Simulation summary

compound	space group	functional	remark	E_f [eV atom⁻¹]	expt.
Sr2ZrTiO6	P4/mmm	MACE-MPA-0+D3(BJ) (machine-learned potential)	-	-3.4	-
LaYNb2O8	C2	DFT-PBE	doubtful: it includes the strain energy of another functional's geometry	-3.2	-
ZrCrRu2	P4/mmm	DFT-PBE	-	-0.1	-
TiTaGeSi3	No. 5	RPBE	doubtful: it includes the strain energy of another functional's geometry	-0.4	-
Ga2AlInP4	No. 6	DFT-r2SCAN	doubtful: it includes the strain energy of another functional's geometry	-0.5	-
La2Cu2Cd	Cmmm	SevenNet-l3i5 (machine-learned potential)	-	-0.3	-
β-InSe	P63/mmc	r2SCAN+D3(BJ)	doubtful: it includes the strain energy of another functional's geometry	-0.7	InSe (R3m): formation enthalpy = -118 kJ/mol (at 298 K)
SrZn2Sb2	No. 164	DFT-r2SCAN	doubtful: it includes the strain energy of another functional's geometry	-0.6	-
Pd4Si3Ge	Pm	DFT-PBEsol	-	-0.6	-
Zr2GeSi3N8	No. 6	PET-MAD-S 1.6 (machine-learned potential)	-	-1.1	-
BaS	No. 194	DFT-r2SCAN	-	-2.3	BaS (Fm-3m): formation enthalpy = -460 kJ/mol, or -2.384 eV/atom (298 K)
Hg4ZnCdTe6	No. 5	PET-OMAD-S (machine-learned potential)	-	-0.2	-